First-principles data

BiLaO₃ (space group #148) | HSE06 | calculated smallest valence-to-conduction band gap at the same k-point: 4.308 eV
Ba3Zn2P4 (space group C2/m), (010) surface, 4.3 Å film | HSE03 | calculated smallest valence-to-conduction band gap at the same k-point: 0.709 eV
rock-salt BrK (space group #225) | HSE06 | calculated smallest valence-to-conduction band gap at the same k-point: 5.537 eV | median optical transition energy E_med: 10.46 eV; vs measured: band gap = 7.4 eV (rock salt, mostly low-temperature values)
AtBaBiSr(112̄0) surface (space group #160), 7.5 Å thick | HSE06 | calculated smallest valence-to-conduction band gap at the same k-point: 0.856 eV
BiF3 (space group P-3c1), (0001) surface, 10.7 Å film | HSE06 | calculated smallest valence-to-conduction band gap at the same k-point: 6.252 eV
Ag₂CdSSe₃Si(0 1 0) surface (space group #8), 4.1 Å thick | HSE06 | calculated smallest valence-to-conduction band gap at the same k-point: 3.057 eV
SSe₃Sn₂ (space group #166), two-dimensional crystal, 2 monolayers | HSEsol | calculated smallest valence-to-conduction band gap at the same k-point: 1.362 eV
Ti2GeO6 (space group C2/c) | r2SCAN | calculated smallest valence-to-conduction band gap at the same k-point: 4.331 eV
CaYAgS3 (space group P21/m), (010) surface, 7.8 Å film | LDA | calculated smallest valence-to-conduction band gap at the same k-point: 1.820 eV
SrZrO3 (space group C2/c) | r2SCAN | calculated smallest valence-to-conduction band gap at the same k-point: 4.694 eV
Cd2HgO3 (space group R-3m), (11-20) surface, 3.4 Å film | r2SCAN | calculated smallest valence-to-conduction band gap at the same k-point: 1.577 eV
CaPb₄S₅(0 1 0) surface (space group #71), 8.8 Å thick | HSE06 | calculated smallest valence-to-conduction band gap at the same k-point: 1.805 eV
AlB₃N₂P₂ (space group #8) | evGW0@r2SCAN | calculated smallest valence-to-conduction band gap at the same k-point: 3.204 eV | median optical transition energy E_med: 7.442 eV
CdZn3O4 (space group I-42m) | PBEsol | calculated smallest valence-to-conduction band gap at the same k-point: 0.217 eV; vs measured: CdZn3O4 (alloy, P63mc): band gap = 2.46 eV (film, near-band-edge luminescence)
In₂Te₅ (space group #12) | r2SCAN+D3(BJ) | calculated smallest valence-to-conduction band gap at the same k-point: 1.306 eV
SeSr₃Te₂(0 0 1) surface (space group #71), 20.6 Å thick | HSE06 | calculated smallest valence-to-conduction band gap at the same k-point: 2.188 eV
Cu₂HfSe₅Sr₂(0 1 0) surface (space group #12), 4.0 Å thick | HISS+SOC | calculated smallest valence-to-conduction band gap at the same k-point: 3.167 eV
In₂MoO₈Te(0 1 0) surface (space group #65), 3.5 Å thick | HSE06 (remark: doubtful: the cell's symmetry or starting geometry may have kept it from a lower structure) | calculated smallest valence-to-conduction band gap at the same k-point: 0.398 eV
Cd₂SSe(112̄0) surface (space group #156), 8.4 Å thick | HSE06@PBE | calculated smallest valence-to-conduction band gap at the same k-point: 2.523 eV
Bi₂O₂S(0 0 1) surface (space group #58), 5.7 Å thick | HISS | calculated smallest valence-to-conduction band gap at the same k-point: 1.276 eV
Cd₂S₂TeZn (space group #44) | r2SCAN-L | calculated smallest valence-to-conduction band gap at the same k-point: 0.814 eV
CMgN₂(112̄0) surface (space group #166), 9.8 Å thick | HSE06 | calculated smallest valence-to-conduction band gap at the same k-point: 4.817 eV
Cu₂GeSe₃(1 0 0) surface (space group #36), 11.7 Å thick | HSEsol | calculated smallest valence-to-conduction band gap at the same k-point: 1.329 eV; vs measured: bulk Cu2GeSe3 (Imm2): band gap = 0.8 eV (thermal gap)
Se₃Sn₂(0 1 0) surface (space group #62), 4.0 Å thick | HSE06 | calculated smallest valence-to-conduction band gap at the same k-point: 2.808 eV
GaInTe₃(0 0 1) surface (space group #14), 11.0 Å thick | HSE06 | calculated smallest valence-to-conduction band gap at the same k-point: 1.542 eV
orthorhombic perovskite LaO₃Y(1 0 0) surface, 6.0 Å thick | HISS | calculated smallest valence-to-conduction band gap at the same k-point: 4.791 eV
α-CsO₄Re(0 0 1) surface (space group #141), 14.7 Å thick | BLYP | calculated smallest valence-to-conduction band gap at the same k-point: 4.246 eV
BeSe₄Zn₃ (space group #160) | HSE06 | calculated smallest valence-to-conduction band gap at the same k-point: 2.757 eV
HgMgTe₂(1 1 0) surface (space group #122), 11.4 Å thick | r2SCAN | calculated smallest valence-to-conduction band gap at the same k-point: 1.728 eV
TiSnPtSe6 (space group P312), sheet, 4 layers | HSE06 | calculated smallest valence-to-conduction band gap at the same k-point: 1.288 eV
AsO₆SbSr (space group #149) | HSEsol | calculated smallest valence-to-conduction band gap at the same k-point: 5.188 eV
FGeSr, (112̄0) surface slab, ca. 8 Å thick, in the ordered crystal's own setting, outermost Ge sites occupied by Si | rMS-RPBEl | calculated smallest valence-to-conduction band gap at the same k-point: 0.545 eV